First-principles data

formula & symmetry & system & observed & theory & remark & result \\
\hline
Ca4SeTe3 & Cmmm, orthorhombic & - & - & GGA-PBEsol & - & average volume per atom 29.7 A^3/atom \\
Mo2Al & P63/mmc, hexagonal & - & - & GGA-PBEsol & - & B_0 214 GPa \\
CsLiTiF6 & P312, trigonal & - & CsLiTiF6 (Pbcn): volume = 15.73 Å³/atom (295 K, diffraction) & GGA-PBEsol & - & average volume per atom 17.2 A^3/atom \\
Ba4CuAuO4Cl2 & C2/m, monoclinic & - & - & PBEsol+D3(BJ) & doubtful: it includes the strain energy of another functional's geometry & formation energy -2.11 eV atom⁻¹ \\
Cs3RbAu4 & Pm-3m, cubic & - & - & PBEsol+D3 & - & average volume per atom 38.3 A^3/atom \\
PbZnSSe & P63mc, hexagonal & at 1 GPa & - & HSE06 & - & calculated minimum direct band gap 2.160 eV \\
Au & Fm-3m & +3% biaxial strain in the (111) plane & unstrained Au (Fm-3m): volume = 16.96 Å³/atom (diffraction) & N12 & - & average volume per atom 17.8 A^3/atom \\
CdCuOS & P4/nmm, tetragonal & (100) in-plane biaxial strain of +0.75% & - & HSE06 & - & minimum optical phonon frequency ω_min at the Γ point (imaginary modes negative) -100.4 cm-1 \\
ScAlGe & Cmcm & - & - & HSE06 & - & average volume per atom 17.9 A^3/atom \\
orthorhombic PtSi & Pnma & +1% uniaxial strain along [001] & unstrained PtSi (Pnma): volume = 14.95 Å³/atom (diffraction) & GGA-PBEsol & - & average volume per atom 14.9 A^3/atom \\
InAl2P2N & P3m1 & - & - & GGA-PBEsol & without LO-TO splitting & top zone-centre optical mode 679 cm-1 \\
Ti4Zn3Hg & I4/mmm, tetragonal & - & - & GGA-PBEsol & - & minimum optical phonon frequency ω_min at the Γ point (imaginary modes negative) 90.97 cm-1 \\
SrRhF6 & R-3, rhombohedral & - & - & r²SCAN+rVV10 & - & average volume per atom 14.7 A^3/atom \\
rock-salt CaO & - & uniaxial strain ∥ [110]: -0.8% & unstrained CaO (Fm-3m): volume = 13.91 Å³/atom (diffraction) & rigid-ion Morse (force field) & - & average volume per atom 13.6 A^3/atom \\
BeZnTe2 & R3m & - & - & HSE06 & - & average volume per atom 25.6 A^3/atom \\
In4SSe & C2/m, monoclinic & (001) in-plane biaxial strain of +1% & - & AM05 & - & average DOS within approximately ±0.2 eV of the Fermi level 0.296 states/eV per atom \\
CdMg3Te4 & Pmm2 & - & - & HSE06 & - & average volume per atom 34.1 A^3/atom \\
PtNi3O6 & R3, rhombohedral & (0001) in-plane biaxial strain of +1% & - & HSE06 & - & average volume per atom 9.8 A^3/atom \\
LaAl2GaN4 & Pmm2, orthorhombic & - & - & r²SCAN & - & formation energy -1.12 eV atom⁻¹ \\
LuSbO4 & P2/c & on the lattice of LuBiO4 & - & MACE-MPA-0 (machine-learned potential) & doubtful: this method may have relaxed the cell to another structure than the given one & minimum optical phonon frequency ω_min at the Γ point (imaginary modes negative) 77.37 cm-1 \\
KNaAg2C4N4 & P2/m & at 2 GPa & - & PBE0 & - & minimum optical phonon frequency ω_min at the Γ point (imaginary modes negative) 30.93 cm-1 \\
BiGaO2S & P4mm, tetragonal & - & - & r²SCAN+D3(BJ) & - & average volume per atom 15.9 A^3/atom \\
CsCl-type RuSi & - & shear strain of +2.25% between the [110] and [001] directions & unstrained RuSi (P213): band gap = 0.26 eV (electrical transport) & SCAN & - & calculated bandgap energy 0.00 eV \\
Rh2PtCuAl4 & R-3m, rhombohedral & - & - & HISS & - & minimum optical phonon frequency ω_min at the Γ point (imaginary modes negative) 80.62 cm-1 \\
Cs2LiIrBr6 & P-3m1, trigonal & - & - & HSE06 & - & calculated bandgap energy 3.10 eV \\
WC2 & R-3m & on the lattice of WB2 & - & MACE-MPA-0 (machine-learned potential) & without LO-TO splitting & top zone-centre optical mode 764 cm-1 \\
V3GaO8 & Cm, monoclinic & - & - & r²SCANh & - & magnetization M 0.17 Bohr magnetons per atom \\
Cs2Li3AgCl4I2 & P1, triclinic & - & - & r²SCAN & - & conduction-band effective mass 0.48 m_e \\
Ca2MgS3 & P-3m1, trigonal & - & - & LDA & - & minimum optical phonon frequency ω_min at the Γ point (imaginary modes negative) 137.4 cm-1 \\
CdHg2Zn2O5 & R3m & - & - & SevenNet-0 (machine-learned potential) & without LO-TO splitting & top zone-centre optical mode 514 cm-1 \\
AlGa3TiO8 & Cm, monoclinic & - & - & GGA-PBEsol & - & formation energy -2.42 eV atom⁻¹ \\
HfTa3C4 & Cmmm, orthorhombic & - & - & GGA-PBEsol & - & ρ(300 K) 17.5 μΩ·cm \\